Simulation summary

| compound | space group | system | method | remark | calculated bandgap energy [eV] | lab value |
|---|---|---|---|---|---|---|
| trigonal Bi1 Cl1 S1 | P3m1 | in the BiSBr lattice | RS-DDH+SOC | - | 1.99 | unstrained Bi1 Cl1 S1 (Pnma): band gap = 1.9 eV (powder) |
| rhombohedral Cd1 Pb1 Se2 | R3m | - | B1WC | - | 1.76 | - |
| monoclinic Bi1 Cl1 In1 La1 S4 | Cm | - | DD-RSH-CAM+SOC | - | 2.30 | - |
| tetragonal O1 Ta1 | P4/nmm | uniaxial strain ∥ [001]: -1.2% | DFT-r2SCAN | - | 0.00 | - |
| monoclinic Li1 Rb1 S2 Zn1 | C2/c | - | HISS | - | 4.32 | - |
| rhombohedral Au1 O2 Sc1 | R-3m | - | DFT-r2SCAN | - | 2.21 | - |
| stannite-type Cu2ZnGeS4 | - | -1% isotropic strain within the (001) plane | DFT-PBEsol | - | 0.43 | unstrained Cu2ZnGeS4 (stannite, I-42m): band gap = 2.25 eV (300 K, direct) |
| triclinic Ge1 Pt5 | P-1 | - | HSE12s | - | 0.00 | - |
| trigonal Cl6 Cs1 Ge1 Tl1 | P312 | - | mTASK | - | 2.13 | - |
| orthorhombic Al3 As1 In1 P3 | Pmm2 | +0.75% isotropic strain within the (001) plane | DFT-r2SCAN | - | 1.78 | - |
| monoclinic C2 Nb1 Ti2 | C2/c | - | TM | - | 0.00 | - |
| rhombohedral Al2 P2 Sr1 | R-3m | in the SrIn2P2 lattice | PBEsol+D3(BJ) | doubtful: the gap is so narrow that the bands may be crossed or inverted | 0.14 | - |
| HfPt2Si2 | I4/mmm | - | SCAN | - | 0.00 | - |
| Zn3InAlS6 | R3m | - | HISS | - | 0.89 | - |
| monoclinic Cd1 Hg1 S1 Se3 Zn2 | Cm | -1.5% isotropic strain within the (001) plane | AM05 | - | 0.51 | - |
| GeHfO4 | Cmmm | - | DFT-PBEsol | - | 1.61 | - |
| wurtzite MgTe | - | uniaxial strain ∥ [11-20]: -2% | DD-PBE0 | - | 3.62 | unstrained MgTe (β, wurtzite, P63mc): band gap = 3.49 eV (direct) |
| monoclinic Al1 Br4 I2 Mg1 Tl1 | C2 | - | DD-r²SCANH | - | 5.12 | - |
| tetragonal S1 Se1 Sn1 | I4_1md | uniaxial ε_[110] = +1.5%, ε_⊥ = 0 | BLYP | - | 0.63 | S1 Se1 Sn1 (alloy, P-3m1): band gap = 1.59 eV (nanostructure, diffuse reflectance) |
| Ti2PtS3Se3 | P3m1 | on the lattice of Sn2PtS3Se3 | DFT-PBEsol | doubtful: the gap is so narrow that the bands may be crossed or inverted | 0.14 | - |
| paramontroseite VO2 | - | shear strain of +1.8% between the [001] and [100] directions | DFT-HSE06 | doubtful | 1.20 | unstrained VO2 (P21/c): band gap = 0.7 eV (300 K) |
| trigonal Al2 As3 B1 | P3m1 | +2% isotropic strain within the (0001) plane | TASK | - | 0.83 | - |
| tetragonal Ag1 Cu1 Hg1 S4 Sn1 | I-4 | +0.75% isotropic strain within the (001) plane | DFT-PBEsol | - | 0.00 | - |
| cubic Br3 Cl1 Cs4 | Pm-3m | in the Fr4ClBr3 lattice | DD-r²SCANH | - | 7.53 | - |